First-principles data

Crystal	Space group	System	Theory	Remark	Result	experimental value
PNO	Cc	-	r²SCAN	-	softest optical mode frequency at q = 0 (negative if unstable) 224.2 cm^-1; direction-averaged lattice contribution to the thermal conductivity at room temperature 52.51 W/(m·K); lattice thermal conductivity (κxx + κyy + κzz)/3 at room temperature with one isotope per element 52.57 W/(m·K)	-
ordered Sr0.5Ca0.5Cl2	P4/mmm	1 + 1 superlattice	HSE	-	calculated band-gap energy 6.3 eV	-
Ga2Te3	I4_1md	-	DFT-LDA	-	volume 33 Å³/atom	-
delta-WN	P-6m2	-	DFT-LDA	-	N(E) within ~0.2 eV of EF 0.475 states/eV per atom; mean magnitude of the group velocity on the Fermi surface 7.539 10⁵ m/s	-
W2ZrS5Se	Cm	+2.25% biaxial strain in the (001) plane	rVV10	-	volume 21 Å³/atom	-
Pd5Mo	P-62m	-	HSE	-	calculated band-gap energy 0.0 eV	-
SnZn3Mg3O8	C2/m	-	rigid-ion Morse (force field)	-	B0 137 GPa	-
Cu4Zn5	I4/mmm	at 4 GPa	GGA-PBEsol	-	N(E) within ~0.2 eV of EF 0.216 states/eV per atom	-
Li2PbCl4	C2/m	-	r²SCAN	-	CBM effective mass 0.62 mₑ	-
TiZr2Te6	R-3	-	r2SCAN+rVV10	-	crystallographic density Dx 6.177 g cm⁻³; ⟨dNN⟩ 2.822 Å; lattice parameter along the a axis 6.800 Å; c-axis length 20.05 Å; avg. distance from Zr to its 6 NNs 2.890 Å	-
ordered In0.25Ga0.75P0.75As0.25	Amm2	+0.5% uniaxial strain along [001]	DFT-LDA	-	calculated lowest direct band-gap energy E_dir 0.691 eV	-
Sc6InGa2S3	C2/m	-	r2SCAN+rVV10	-	N(E) within ~0.4 eV of EF 0.414 states/eV per atom	-
Co2RuGeSi2	P4mm	-	LDA+SOC	-	N(E) within ~0.2 eV of EF 0.740 states/eV per atom; maximum local spin moment 0.357 μB; maximum magnitude of the site-projected orbital moment 0.014 μB	-
PbTe	P6_3/mmc	+2.4% biaxial strain in the (11-20) plane	revTPSS	doubtful: the gap is so narrow that the bands may be crossed or inverted	calculated band-gap energy 0.1 eV	unstrained PbTe (rock-salt, Fm-3m): band gap 0.3 eV
Si4Ge3C	Cm	-	HSE	-	N(E) within ~0.4 eV of EF 0.030 states/eV per atom; excess enthalpy over a mechanical mixture of C2/m SiGe and C2/m SiC 166.5 meV per atom	-
Al3PAs2	I-4m2	at 2 GPa	GGA-PBEsol	doubtful: two programs disagree under PBEsol	lattice thermal conductivity κL along c at room temperature 37.56 W/(m·K)	-
AlAu3	P4/mmm	-	LDA (VWN)	-	N(E) within ~0.2 eV of EF 0.339 states/eV per atom	-
TaSi	I4_1/amd	on the lattice of TaAl	optB88-vdW	-	calculated band-gap energy 0.0 eV	-
ordered In0.5Al0.5P0.25As0.75	P3m1	-	PET-OMAD-S (machine-learned potential)	-	volume 25 Å³/atom	-
C40 VSi2	-	-	HSE	-	N(E) within ~0.2 eV of EF 0.360 states/eV per atom	-
Li2GeSe2Te	Imm2	-	GGA-PBEsol	-	calculated band-gap energy 1.0 eV	-
ZrSi2-type HfSi2	-	-	HSE	-	volume 16 Å³/atom	volume 16.23 Å³/atom (diffraction)
ZnAlPTe	R3m	-	LC-ωPBE	-	calculated lowest direct band-gap energy E_dir 6.729 eV	-
Al6Ti	C2/m	-	r2SCAN+SOC	-	N(E) within ~0.2 eV of EF 0.616 states/eV per atom	-
Rb6ICl5	P-62m	-	HSE	-	crystallographic density Dx 2.876 g cm⁻³; ⟨dNN⟩ 3.321 Å; lattice parameter along the a axis 8.131 Å; c-axis length 8.239 Å; avg. distance from I to its 6 NNs 3.567 Å; avg. distance from Cl to its 6 NNs 3.376 Å	-
Ag2Au3	C2/m	-	MACE-MPA-0 (machine-learned potential)	-	softest optical mode frequency at q = 0 (negative if unstable) 56.74 cm^-1	-
SnCuNiRh	F-43m	-	AM05	-	N(E) within ~0.2 eV of EF 0.599 states/eV per atom; mean magnitude of the group velocity on the Fermi surface 4.550 10⁵ m/s	-
ordered Zn0.5Cd0.5O	P-6m2	-	HSE	-	calculated band-gap energy 1.2 eV	-
TaLaSr2O6	R-3	-	r2SCAN+rVV10	-	CBM effective mass 0.70 mₑ	-
IrLa	Cmcm	-	HSE	-	calculated band-gap energy 0.0 eV	-
Pb4C3Ge	I-42m	-	GGA-PBEsol	-	N(E) within ~0.2 eV of EF 0.095 states/eV per atom; polycrystalline shear modulus in the Voigt-Reuss-Hill approximation 39.94 GPa; Young's modulus (Voigt–Reuss–Hill average) 101.5 GPa; C11 111.6 GPa; C12 54.72 GPa; C13 56.51 GPa	-
CuSb	Fm-3m	-	DFT-LDA	-	N(E) within ~0.2 eV of EF 0.443 states/eV per atom; mean magnitude of the group velocity on the Fermi surface 12.42 10⁵ m/s; Drude ħω_p (rms average over x, y and z) 10.01 eV; orientationally averaged ρλ figure of merit 6.312 10⁻¹⁶ Ω m²	-